{"formula": "FeB (iron boride)", "sg": "P-6m2", "xc": "r2SCAN", "volume [Å3/atom]": 8.0, "observed": "FeB (Pnma): volume = 8.23 Å³/atom (300 K, diffraction)"}
{"formula": "BaCaMo4O8 (barium calcium molybdenum oxide)", "sg": "Amm2", "case": "+1.2% [001] uniaxial strain", "xc": "HSE06", "near-Fermi-level density of states (DOS, window half-width ≈ 0.4 eV) [states/eV per atom]": 0.185, "total energy per atom referenced to zero strain [meV atom⁻¹]": 1.474, "σ_uniaxial (tensile > 0) [GPa]": 3.417}
{"formula": "Ca2MgPAs", "sg": "Cmc21", "xc": "LDA", "reciprocal of the direction-averaged inverse hole effective mass [m0]": 2.765}
{"formula": "Na2GeN2", "sg": "I4/mmm", "case": "+1.5% biaxial strain in the (100) plane, other dimensions held", "xc": "HSEsol", "minimum optical phonon frequency ω_min at the Γ point (imaginary modes negative) [1/cm]": 98.62}
{"formula": "WSi3C4", "sg": "Amm2", "xc": "PET-OMAD-S (machine-learned potential)", "minimum optical phonon frequency ω_min at the Γ point (imaginary modes negative) [1/cm]": 126.4}
{"formula": "Li2RbSbBr6", "sg": "R-3", "case": "under biaxial strain of -1.6% in the (0001) plane", "xc": "MS2", "volume [Å3/atom]": 33.6}
{"formula": "Cd2Zn3Te5", "sg": "R3m", "xc": "PBEsol", "remark": "without LO-TO splitting", "highest phonon wavenumber at q = 0 (without LO–TO splitting) [1/cm]": 192}
{"formula": "SrCaZn2Cl8", "sg": "I-4", "xc": "r2SCAN", "unit-cell edge length a [Å]": 6.425, "cell length c [Å]": 14.18, "crystal density [g/cm3]": 3.075, "mean distance to the closest neighbouring atom [Å]": 2.390, "smallest first-neighbour distance of calcium [Å]": 2.855, "longest Ca–neighbour distance in the first coordination sphere [Å]": 2.985}
{"formula": "Li2KAsBr6", "sg": "R-3", "xc": "r2SCAN", "conduction-band effective mass [m0]": 1.03}
{"formula": "ZrSnPtS6 (zirconium tin platinum sulfide)", "sg": "P3m1", "case": "+2.25% shear, axes [11-20] and [1-100]", "xc": "HSE06+D3(BJ)", "remark": "without LO-TO splitting", "highest phonon wavenumber at q = 0 (without LO–TO splitting) [1/cm]": 384}
{"formula": "In2PtAg", "sg": "P4/mmm", "xc": "PBEsol", "minimum optical phonon frequency ω_min at the Γ point (imaginary modes negative) [1/cm]": 64.58}
{"formula": "In2Al3P5", "sg": "I-4m2", "case": "at 3 GPa", "xc": "OFR2", "volume [Å3/atom]": 21.5}
{"formula": "CdI2-type ZrSe2", "xc": "RPA@r²SCAN", "formation energy from the elements [eV per atom]": -1.50}
{"formula": "W-Mo-Rh-Cu compound WMoRhCu", "sg": "Pmmm", "xc": "PBEsol", "formation energy from the elements [eV per atom]": 0.09}
{"formula": "Mo2W3C5 (molybdenum tungsten carbide)", "sg": "Amm2", "xc": "PBEsol", "minimum optical phonon frequency ω_min at the Γ point (imaginary modes negative) [1/cm]": 167.3, "electron-phonon mass enhancement parameter λ": 0.160, "electron MFP at 300 K [nm]": 23.35}
{"formula": "rock-salt TiC", "sg": "Fm-3m", "case": "-0.75% [001] uniaxial strain", "xc": "GFN1-xTB (tight binding)", "remark": "without LO-TO splitting", "highest phonon wavenumber at q = 0 (without LO–TO splitting) [1/cm]": 404}
{"formula": "H2InCl5", "sg": "P1", "xc": "MACE-MPA-0+D3(BJ) (machine-learned potential)", "formation energy from the elements [eV per atom]": -0.96}
{"formula": "BiO2", "sg": "C2/c", "xc": "PBEsol", "remark": "without LO-TO splitting", "highest phonon wavenumber at q = 0 (without LO–TO splitting) [1/cm]": 633}
{"formula": "Mn-Fe compound Mn4Fe", "sg": "I4/m", "case": "under 6 GPa", "xc": "PBEsol", "volume [Å3/atom]": 10.4}
{"formula": "AlInCuLiTe2S2", "sg": "P1", "xc": "vdW-DF2", "volume [Å3/atom]": 27.2}
{"formula": "Y2ScGaN4 (yttrium scandium gallium nitride)", "sg": "R3m", "xc": "PET-OMAD-S+D3(BJ) (machine-learned potential)", "c44 [GPa]": 89.43, "ν_VRH": 0.296, "vL (polycrystal) [km/s]": 7.114, "shear sound speed (polycrystalline) [km/s]": 3.830, "θD from elastic constants [K]": 556.9}
{"formula": "Fe2RuIrSr2Si4", "sg": "C222", "xc": "HSE06", "net magnetization [μB/atom]": 0.36}
{"formula": "Pb7S2Se3Te2", "sg": "R3m", "xc": "HSE06", "conduction-band effective mass [m0]": 0.49}
{"formula": "Ca2SeS2", "sg": "C2/m", "xc": "PBEsol", "remark": "doubtful", "conduction-band effective mass [m0]": 0.31}
{"formula": "Li2TlAlSe4 (lithium thallium aluminum selenide)", "sg": "I-4", "xc": "HSE06", "computed band gap [eV]": 2.42}
{"formula": "Be2Hg2Zn3Te7 (beryllium mercury zinc telluride)", "sg": "R3m", "xc": "r2SCAN", "reciprocal of the direction-averaged inverse hole effective mass [m0]": 0.259}
{"formula": "TiGeO4", "sg": "Cmmm", "case": "under 15 GPa", "xc": "r2SCAN", "minimum optical phonon frequency ω_min at the Γ point (imaginary modes negative) [1/cm]": 107.0, "average lattice thermal conductivity at 300 K [W m-1 K-1]": 34.72, "mean κ_lat of the monoisotopic crystal at T = 300 K [W m-1 K-1]": 35.73}
{"formula": "VGeBi", "sg": "I4mm", "xc": "N12", "minimum optical phonon frequency ω_min at the Γ point (imaginary modes negative) [1/cm]": 79.52}
{"formula": "Mo-Cr-Fe compound Mo2Cr3Fe", "sg": "R-3m", "case": "under 4 GPa", "xc": "HSE06", "computed band gap [eV]": 0.00}
{"formula": "W3C2 (tungsten carbide)", "sg": "R-3c", "xc": "MACE-MPA-0 (machine-learned potential)", "volume [Å3/atom]": 11.8}
{"formula": "Mg2SeTe", "sg": "R-3m", "xc": "TASK", "conduction-band effective mass [m0]": 0.30}
{"formula": "AuPO4", "sg": "C2/c", "xc": "HSE06", "computed Eg (direct) [eV]": 3.504}